First-principles data

According to r²SCAN, AlVMoO7 (space group P21) has a formation energy per atom of -2.50 eV per atom.

According to GGA-PBE, ZrSi2-type HfSi2 has a formation energy per atom of -0.56 eV per atom.

According to r2SCAN+rVV10, HgSb2O6 (space group P-31m) has a formation energy per atom of -1.34 eV per atom.

At the r2SCAN+rVV10 level, Cs3YI6 (space group R-3) shows a formation energy per atom of -1.72 eV per atom.

According to GGA-PBEsol, SmInO3 (space group R-3) has a formation energy per atom of -2.50 eV per atom.

At the r²SCAN level, TiTaWB6 (space group R3m) shows a formation energy per atom of -0.66 eV per atom.

At the r²SCAN level, SmF3 (space group Pnma) shows a formation energy per atom of -4.49 eV per atom. Experimentally, SmF3 (Pnma) has a formation enthalpy of -1669 kJ/mol (298.15 K, calorimetry).

At the r²SCAN level, Na2Ba3Sc2O5Se2 (space group I4/mmm) shows a formation energy per atom of -2.82 eV per atom.

At the r2SCAN+rVV10 level, KRh2Sb2 (space group I4/mmm) shows a formation energy per atom of -0.53 eV per atom.

At the r²SCAN level, RbZn2(SeO3)2(OH) (space group P-1) shows a formation energy per atom of -1.33 eV per atom.

According to r²SCAN, TcPt3B (space group P3m1) has a formation energy per atom of -0.09 eV per atom.

According to r²SCAN, NaLiTe (space group Pnma) has a formation energy per atom of -1.18 eV per atom.